Calculated properties

| crystal | symmetry | theory | mean atomic volume [Å³ per atom] | lab value |
|---|---|---|---|---|
| triclinic InAlSe2 | P1 | r2SCAN+D3(BJ) | 26.4 | - |
| ZrSSe | C2/m | r2SCAN+D3(BJ) | 24.2 | - |
| monoclinic Bi2Sb4Te9 | Cm | PBE+D3(BJ) | 32.2 | - |
| scheelite-type zirconium(IV) silicate | - | PET-OMat-S (machine-learned potential) | 10.1 | volume = 10.09 Å³/atom (diffraction) |